Simulation summary

VFeAs2 in Pmn2_1 / r²SCAN / theoretical density 7.15 g/cm3 / atomization energy per atom 4.12 eV per atom / density of states at the Fermi level 0.246 per eV per atom
F/SH-modified Si(111) (θ_F = 2/3, θ_SH = 1/3) / VASP (PBE) / grafting energy (ΔE_graft) -0.695 eV per site / ionisation potential I_p 5.83 eV / electron affinity χ 5.26 eV
Pr4O4Se3 in Amm2 / r²SCAN / electronic part of the relative permittivity at the r²SCAN level 6.91
γ′-Ni3Al in Pm-3m, (111) facet, no spin / GGA-PBE / E_vac − E_F 4.82 eV
ErNiC2 in Amm2 / r²SCAN / theoretical density 8.85 g/cm3 / energy above the convex hull of competing phases -70 meV/atom / density of states at the Fermi level 0.24 per eV per atom
CaAuSi in Imm2 / r²SCAN / volume 20.0 Å3/atom
Cs4Li3F7 in P321 / r²SCAN / theoretical density 3.50 g/cm3 / energy above the convex hull of competing phases 49 meV/atom / atomization energy per atom 3.92 eV per atom
Na2BaSiTe4 in I-42m / r2SCAN+rVV10 / volume 31.9 Å3/atom
EuRhIn2 in Cmcm, (010) surface / RPBE / ΔE_CH3* (RPBE) 0.84 eV / carbon adsorption energy calculated with the RPBE functional 3.31 eV / RPBE adsorption energy of C relative to that of CH3 2.47 eV
Ac3SbSe3 in Pnma / r2SCAN+rVV10 / computed VBM–CBM gap 0.86 eV
aluminum-doped 4H-SiC with a doping concentration of 10^16 cm⁻³, grown at 2100 °C and anion share 1 / our DFT code (r2SCAN) / log₁₀ of the hole density in cm⁻³ 15.93 / log₁₀(compensating charge density/cm⁻³) 13.3 / solute supersaturation Δμ -2.84 eV
BaNiC2 in Amm2 / r²SCAN / theoretical density 5.80 g/cm3 / atomization energy per atom 5.58 eV per atom
Ni2Sb in Pnma, compare: mixture / DFT-LDA / volume in the local-density approximation 13.28 Å3/atom / LDA formation energy -0.109 eV per atom
Tl knock-out event in AlAs at −1.5% lattice strain / VASP (LDA) / threshold electron energy for displacement 697 keV / Frenkel pair energy 5.80 eV / activation energy E_a for return to the lattice site 0.258 eV / relaxation volume of the defect pair -6.37 Å³
BaScCu8 in R3m, compare: mixture / PBE against the same mixture / PBE decomposition energy E_d (compound minus competing-phase mixture) 86 meV/atom
YNiP in I41md / r²SCAN / volume 16.8 Å3/atom
RbKSi2H6 in R3m / GGA-PBE / theoretical density 1.70 g/cm3 / energy above the convex hull of competing phases 40 meV/atom / atomization energy per atom 2.53 eV per atom
+1% strained Pt3Ag/Co/Rh(111) surface / our DFT code (PBE) / mean d-band energy -2.48 eV / minimum exchange energy with the second layer 0.73 eV / height of OH above the scaling line 0.27 eV / oxygen reduction overpotential 0.464 V / HER overpotential 0.04 V
K2SrBr4 in I-42d / r²SCAN / volume 32.3 Å3/atom
cubic (3C) C drift region of thickness 21 µm and dopant density 2 × 10^15 cm^-3 / PBE bands corrected to HSE06 with PBE electron-phonon scattering, in energy-diffusion and device equations / V_BD 3760 V / peak field E_pk at the breakdown voltage 2.45 MV/cm
NaAsSeS in Cc / HSE / computed direct gap E_g^dir 1.55 eV
SrSmThAl6 in P6mm / r²SCAN / theoretical density 4.69 g/cm3 / density of states at the Fermi level 0.337 per eV per atom
LiPtSn2 in Fm-3m / r²SCAN / E_f -0.32 eV per atom
SrMo2N3 in R3m / r2SCAN+rVV10 / E_f -0.69 eV per atom
BaCuN in P4_2/mmc / r²SCAN / E_f -0.39 eV per atom
2H-CdI2 / HSE / computed direct gap E_g^dir 3.65 eV [measured: CdI2 (P63mc): smallest direct gap = 3.8 eV (at an unstated temperature, by optical reflectivity, on a single crystal)]
CsMo2As2 in I4/mmm / r2SCAN+rVV10 / E_f -0.39 eV per atom
Cs2NiCuAs2 in Pmc2_1, (010) facet / r²SCAN / surface energy per unit area 0.23 J/m2
ordered Ta0.8Nb0.2C in P6_3/mmc / r²SCAN / E_f -0.68 eV per atom
NdTmS3 in Cmcm / r²SCAN / theoretical density 5.84 g/cm3 / energy above the convex hull of competing phases -6 meV/atom
monoclinic GaTe in C2/m / DD-RSH-CAM with spin-orbit coupling / computed DD-RSH-CAM minimum direct gap minus fundamental gap 0.04 eV
Pt3Ge/Ru(0001) system at a strain of −1.5% and a temperature of 250 °C / RPBE harmonic vibrations / CO–metal stretching vibration frequency in the atop geometry 438 1/cm / C–O stretch frequency of on-top CO 2063 1/cm